Calculated properties

DFT-r2SCAN run on YNi2Ge2 (I4/mmm) finished: volume = 15.9 Å³ per atom
Meep, on r2SCAN run on Zr6CuO (P-1) finished: contrast of the mask's dense lines = 93.0 %, mask's difference in best focus between two pitches = 12.0 nm
DFT-r2SCAN run on HfZr7 (P-6m2), (10-13) slab finished: surface energy = 1.92 J/m²
DFT-r2SCAN run on Ti3SnN2 (P6_3/mmc), (10-12) slab finished: surface energy = 1.30 J/m²
DD-RSH-CAM with spin-orbit coupling run on Si(SeO4)2 (C2/c) finished: computed band gap = 7.86 eV
r2SCAN+U run on β-VTeO4 (P21/c) finished: computed band gap = 2.07 eV
AMSET without the carriers' screening of phonons (r2SCAN's bands fitted to HSE06's, with spin-orbit coupling) run on YCuTe2 (P2/m) finished: mobility of electrons at 600 K by AMSET = 44 cm²/(V s), peak power factor with electrons at 600 K by AMSET = 7.1 μW/(cm K²), Seebeck coefficient with 10¹⁹ electrons per cm³ at 600 K by AMSET = -261 μV/K, peak figure of merit with electrons at 600 K for an assumed lattice = 0.28, mobility of electrons at 600 K by AMSET along the second-best axis = 36 cm²/(V s), rate at which polar phonons scatter electrons in the pure crystal at 600 K = 99.4 per ps
r2SCAN+rVV10 run on Ba3SrCa2W2O12 (P1), (001) slab finished: surface energy = 1.32 J/m²
r2SCAN+U run on SrMn2F6 (P-31m) finished: shear modulus = 23 GPa, Young's modulus = 62 GPa
DFT-r2SCAN run on CaSb2Te4 (R-3m) finished: computed Kane energy of the transition across the least direct gap = 0.53 eV
r2SCAN+rVV10 run on ZnIn2Te4 (I-4), (110) surface (remark: may be polar) finished: surface energy = 0.54 J/m²
DFT-r2SCAN run on RaMnPF (P4/nmm) finished: largest atomic moment = 3.90 μB, magnetisation = 0.00 T, lead of parallel spins over the best other order = -464 meV per magnetic atom
DFT-r2SCAN run on wolframite-type ScNbO4 (P2/c) finished: lattice thermal conductivity along a at 300 K by the Boltzmann equation in r2SCAN = 8.80 W/(m K), lattice thermal conductivity along b at 300 K by the Boltzmann equation in r2SCAN = 5.70 W/(m K), lattice thermal conductivity along c at 300 K by the Boltzmann equation in r2SCAN = 10.48 W/(m K), free path beyond which half of the heat is carried at 300 K by the Boltzmann equation in r2SCAN = 22.6 nm, mean lattice thermal conductivity with one isotope of each element at 300 K by the Boltzmann equation in r2SCAN = 8.33 W/(m K), share of the heat-carrying phonons' scattering that is by four-phonon collisions at 300 K by the Boltzmann equation in r2SCAN = 4.0 %
r2SCAN+rVV10 run on Sr2OTe (P4/nmm) finished: volume = 26.8 Å³ per atom
r2SCAN+rVV10 run on Ge3SbTe6 (P21/m), (20-1) surface finished: work function = 4.91 eV
DFT-r2SCAN run on Sr2Al6O11 (Pnnm) finished: net magnetic moment = 0.00 μB per atom
DFT-r2SCAN run on Sc3ZrO (R3m) finished: density = 4.26 g/cm³, energy above competing phases = 48 meV/atom, cohesive energy = 5.36 eV/atom, states at Fermi level = 0.71 per eV per atom
DFT-r2SCAN run on Ti6VO12 (R-3) finished: net magnetic moment = 0.26 μB per atom
DFT-r2SCAN run on orthorhombic BeSiN2 (Pna21) finished: volume = 8.3 Å³ per atom [measured: volume = 8.36 Å³/atom (diffraction)]
DFT-r2SCAN run on stannite-type Cu2HgGeTe4 finished: net magnetic moment = 0.00 μB per atom
HSE06+D3 run on Bi4O4Se3 (Cm) finished: net magnetic moment = 0.00 μB per atom
DFT-r2SCAN run on Ba3ZnAl4 (P6_3mc) finished: net magnetic moment = 0.00 μB per atom
DFT-r2SCAN run on Fe5Co2 (R-3m) finished: largest atomic moment = 3.00 μB, magnetisation = 2.50 T, size of the spin polarisation at Fermi level = 6 %, lead of parallel spins over the best other order = 200 meV per magnetic atom
DFT-r2SCAN run on monoclinic Y2MoO6 finished: lattice thermal conductivity in its best direction at 300 K by the Boltzmann equation in r2SCAN = 3.67 W/(m K)